| Crystal | Symmetry | Case | Theory | Remark | Result | lab value |
|---|---|---|---|---|---|---|
| Pb2BiTaO6 | Fm-3m | - | DFT-PBE | - | formation energy per atom -1.59 eV/atom | - |
| zinc-blende HgSe | F-43m | +2.4% biaxial strain in the (001) plane | Stillinger-Weber (force field) | - | cell volume per atom 28.7 Å³/atom | unstrained HgSe (F-43m): volume 27.98 Å³/atom (diffraction) |
| CSi3 | No. 160 | - | DFT-r2SCAN | - | cell volume per atom 14.7 Å³/atom | - |
| antifluorite K2ReBr6 | - | - | DFT-PBE | not the ground state | net spin moment 0.33 μ_B/atom | - |
| W3MoS3Se5 | No. 156 | under uniaxial strain of -3% in the [11-20] direction, other dimensions fixed | HSE06@PBE | - | computed direct gap E_g,dir 2.118 eV | - |
| AlB2-type VB2 | P6/mmm | +1.6% uniaxial strain along [1-100] | DFT-r2SCAN | - | computed band gap 0.00 eV | unstrained VB2 (P6/mmm): band gap 0 eV (a metal, no gap) |
| La2LuAl3O9 | No. 65 | P = 3 GPa | DFT-PBE | - | conduction-band effective mass 0.54 m₀ | - |
| rocksalt CrN | No. 225 | - | DFT-PBEsol | not the ground state; doubtful | single-crystal elastic constant C11 417.8 GPa; Poisson's ratio (Hill) 0.289; speed of sound (longitudinal, polycrystalline) 6.973 km/s | CrN (Fm-3m): C11 540 GPa (film, X-ray diffraction strain analysis of a polycrystalline coating), Poisson's ratio 0.22 (film) |
| AlBN2 | P3m1 | at 20 GPa | DFT-PBEsol | - | conduction-band effective mass 0.63 m₀ | - |
| RbZn2BO3H2 | No. 155 | - | DFT-PBE | - | computed band gap 4.26 eV | - |
| SnGe3Si8 | No. 156 | under uniaxial strain of +2% in the [0001] direction, other dimensions fixed | GFN1-xTB (tight binding) | - | ΔE vs. the undeformed cell 4.028 meV/atom; uniaxial normal stress (compression negative) 2.714 GPa | - |
| RbKAu6S4 | No. 8 | - | DFT-PBE | - | cell volume per atom 29.1 Å³/atom | - |
| 15R-SiC | No. 160 | under biaxial strain of -0.75% in the (0001) plane | Tersoff (force field) | - | ΔE vs. the undeformed cell 2.204 meV/atom; mean in-plane normal stress in the tension-positive convention -4.591 GPa | - |
| TiBiRu2O6 | R3 | - | DFT-r2SCAN | - | N(E) within ~0.2 eV of E_F 0.452 states/eV per atom; DOS spin polarization near E_F -97.75 %; maximum local spin moment 0.440 Bohr magnetons | - |
| zincblende InP | - | - | SCAN | - | orientationally averaged effective hole mass (harmonic average) 0.134 m₀ | hole mass 0.4 m_e (298 K) |
| wurtzite AlN | - | - | HSE06@PBE | - | computed band gap 5.53 eV | band gap 6.2 eV (2H, 300 K) |
| FeCo3 | No. 25 | under biaxial strain of -3% in the (010) plane | SevenNet-l3i5 (machine-learned potential) | - | cell volume per atom 10.5 Å³/atom | - |
| wurtzite ZnS | - | under biaxial strain of -1% in the (10-10) plane | PET-OMat-S (machine-learned potential) | - | cell volume per atom 20.0 Å³/atom | unstrained ZnS (P63mc): volume 19.81 Å³/atom (diffraction) |
| tetragonal Mn2Sb | P4/nmm | -0.8% biaxial strain in the (001) plane | DFT (LDA) | - | N(E) within ~0.4 eV of E_F 0.940 states/eV per atom; maximum local spin moment 3.004 Bohr magnetons | unstrained Mn2Sb (P4/nmm): ordered moment 2.13 μB (single crystal, for Mn, single-crystal neutron diffraction extrapolated to 0 K) |
| Ag2CuPb | Pmn21 | on the lattice of Ag2CuSn | DFT-r2SCAN | - | average nearest-neighbor distance 2.787 Å; average Pb-site bond length (12 nearest neighbors) 2.923 Å | - |
| Ni4GeSi3 | Pm | +2.25% shear strain between [100] and [001] | DFT-r2SCAN | - | N(E) within ~0.2 eV of E_F 0.283 states/eV per atom | - |
| Sc4CdPb | P-6m2 | - | SevenNet-0 (machine-learned potential) | - | arithmetic mean of the Voigt and Reuss shear moduli 10.20 GPa; polycrystalline Young's modulus (Hill) 29.00 GPa; single-crystal elastic constant C11 81.67 GPa; single-crystal elastic constant C12 68.74 GPa; single-crystal elastic constant C13 40.53 GPa; single-crystal elastic constant C33 93.00 GPa | - |
| HfNb2VO8 | No. 65 | - | SevenNet-l3i5 (machine-learned potential) | - | cell volume per atom 12.2 Å³/atom | - |
| Ni6SiTe2 | No. 107 | - | DFT-PBEsol | - | cell volume per atom 13.8 Å³/atom | - |
| In2GaSb3 | No. 44 | uniaxially strained by -4.5% along [010] | DFT-r2SCAN | - | cell volume per atom 32.3 Å³/atom | - |
| MnFe4Pt2Pd3 | No. 6 | - | DFT-PBEsol | - | N(E) within ~0.2 eV of E_F 0.726 states/eV per atom; DOS spin polarization near E_F -51.07 %; maximum local spin moment 3.542 Bohr magnetons | - |
| InGa3Se2S2 | No. 156 | P = 2 GPa | PBE+D3(BJ) | - | relative volume change -5.242 % | - |
| Ni3In5Al | No. 156 | - | DFT-PBEsol | doubtful: the k-mesh, or the interpolation on it, may be too coarse | cell length a 4.245 Å; lattice parameter c 10.63 Å | - |
| TaNbN2 | No. 174 | - | DFT-PBEsol | - | cell volume per atom 11.2 Å³/atom | - |
| cubic SrVO3 | No. 221 | under biaxial strain of +1% in the (111) plane | DFT-PBE | - | N(E) within ~0.2 eV of E_F 0.317 states/eV per atom; maximum local spin moment 0.000 Bohr magnetons | - |
| HfSn3S4Se4 | - | free-standing 2D crystal | DFT-PBE | doubtful | conduction band minimum below the vacuum level 5.75 eV | - |
| cubic ZrO2 | No. 225 | - | DFT-r2SCAN | doubtful | average nearest-neighbor distance 2.204 Å | - |